Simulation summary

According to GGA-PBE, a sheet of InSe (remark: without LO-TO splitting) has a top optical phonon of 217 cm⁻¹. According to PET-OMat-S (machine-learned potential), Al2NiRh (C2/m, no. 12) (remark: without LO-TO splitting) has a top optical phonon of 359 cm⁻¹. According to MACE-MPA-0 (machine-learned potential), InPb2Se5Y (Cmc2_1, no. 36) (remark: without LO-TO splitting) has a top optical phonon of 231 cm⁻¹. At the GGA-PBEsol level, GaInO3 (R3c, no. 161) (+1.5% isotropic strain within the (0001) plane) (remark: without LO-TO splitting) shows a top optical phonon of 612 cm⁻¹. According to SevenNet-0 (machine-learned potential), tungsten trisulfide (Pm-3m, no. 221) (+1.5% isotropic strain within the (001) plane) (remark: without LO-TO splitting) has a top optical phonon of 282 cm⁻¹. At the PBEsol+SOC level, indium suboxide (Pn-3m, no. 224) (remark: without LO-TO splitting) shows a top optical phonon of 315 cm⁻¹. According to Tersoff (force field), Ge5Si (Imm2, no. 44) (+1% biaxial strain parallel to (001), zero out-of-plane strain) (remark: without LO-TO splitting) has a top optical phonon of 418 cm⁻¹. At the PBE+D3 level, double perovskite BiCl6Cs2Cu (under 4 GPa pressure) (remark: without LO-TO splitting) shows a top optical phonon of 305 cm⁻¹. According to LDA, SrPd2As2 (I4/mmm) (remark: without LO-TO splitting) has a top optical phonon of 220 cm⁻¹. According to GGA-PBEsol, ordered Ta0.5Nb0.5C (R-3m, no. 166) (+1.5% uniaxial strain parallel to [0001]) (remark: without LO-TO splitting) has a top optical phonon of 663 cm⁻¹. According to PET-OMat-S (machine-learned potential), Co4Ir2MoW (Amm2, no. 38) (remark: without LO-TO splitting) has a top optical phonon of 259 cm⁻¹. According to r²SCAN, Mg2PbSeTe2 (Cm, no. 8) (at the lattice parameters of PbCd2SeTe2) (remark: without LO-TO splitting) has a top optical phonon of 273 cm⁻¹. Measurements on TiO2 (P42/mnm) find a highest zone-centre phonon of 826 cm⁻¹ (rutile, Raman-active B2g mode). According to GGA-PBEsol, rutile titanium dioxide (P4_2/mnm, no. 136) (remark: without LO-TO splitting) has a top optical phonon of 794 cm⁻¹. According to GGA-PBEsol, AlAsBiGa (I2_12_12_1, no. 24) (remark: without LO-TO splitting) has a top optical phonon of 342 cm⁻¹. According to PET-OMat-S (machine-learned potential), Cs2VPbCl6 (Fm-3m) (on the lattice of Cs2VPbBr6) (remark: without LO-TO splitting) has a top optical phonon of 185 cm⁻¹. At the PET-OMAD-S (machine-learned potential) level, ordered Hf0.5Zr0.5O2 (Pc, no. 7) (remark: without LO-TO splitting) shows a top optical phonon of 707 cm⁻¹. At the PET-OMat-S (machine-learned potential) level, LiMnSb2 (P4/nmm, no. 129) (remark: without LO-TO splitting) shows a top optical phonon of 220 cm⁻¹. According to MACE-MPA-0 (machine-learned potential), Hf2KLaO6 (Amm2, no. 38) (remark: without LO-TO splitting) has a top optical phonon of 763 cm⁻¹. At the PET-MAD-S 1.6 (machine-learned potential) level, B3GaSb6Sc2 (P3m1, no. 156) (remark: without LO-TO splitting) shows a top optical phonon of 566 cm⁻¹. At the PET-OMat-S (machine-learned potential) level, NaCl-type ytterbium monoselenide (remark: without LO-TO splitting) shows a top optical phonon of 181 cm⁻¹. According to MACE-MPA-0 (machine-learned potential), Ba2NbO6Zr (P4/mmm, no. 123) (remark: without LO-TO splitting) has a top optical phonon of 586 cm⁻¹. At the MACE-MPA-0 (machine-learned potential) level, Ba2AgSb (Fm-3m) (+1% biaxial strain in the (110) plane) (remark: without LO-TO splitting) shows a top optical phonon of 90 cm⁻¹. At the MACE-MPA-0 (machine-learned potential) level, Al3C2Hf2N3 (Imm2, no. 44) (remark: without LO-TO splitting) shows a top optical phonon of 723 cm⁻¹. When unstrained In0.5Ga0.5P (alloy, F-43m) is measured, the highest zone-centre phonon is 372 cm⁻¹ (infrared transmission). According to r²SCAN, ordered In0.5Ga0.5P (P3m1, no. 156) (+4.5% isotropic strain within the (0001) plane) (remark: without LO-TO splitting) has a top optical phonon of 358 cm⁻¹. According to GGA-PBEsol, quartz-type aluminum arsenate (remark: without LO-TO splitting) has a top optical phonon of 995 cm⁻¹. Experimentally, GaN (F-43m) has a highest zone-centre phonon of 552 cm⁻¹. According to r²SCAN, zinc-blende gallium nitride (remark: without LO-TO splitting) has a top optical phonon of 546 cm⁻¹. According to PET-OMAD-S+D3(BJ) (machine-learned potential), a 2D sheet of ordered Mg0.5Cd0.5Cl2 (remark: without LO-TO splitting) has a top optical phonon of 326 cm⁻¹. At the PET-OMat-S (machine-learned potential) level, Co3Cu3Sb2 (P4mm, no. 99) (remark: without LO-TO splitting) shows a top optical phonon of 239 cm⁻¹. At the GGA-PBEsol level, Al9Ta2Ti (Fmmm, no. 69) (+1.5% isotropic strain within the (001) plane) (remark: without LO-TO splitting) shows a top optical phonon of 362 cm⁻¹. At the GGA-PBE level, fluorite-type Al2Cu (Fm-3m, no. 225) (+1.5% isotropic strain within the (001) plane) (remark: without LO-TO splitting) shows a top optical phonon of 290 cm⁻¹. At the PET-OMat-S (machine-learned potential) level, Zr2CrSi6 (C222) (remark: without LO-TO splitting) shows a top optical phonon of 406 cm⁻¹. At the GGA-PBE level, BaAg5 (P6/mmm) (on the lattice of BaSn5) (remark: without LO-TO splitting) shows a top optical phonon of 120 cm⁻¹.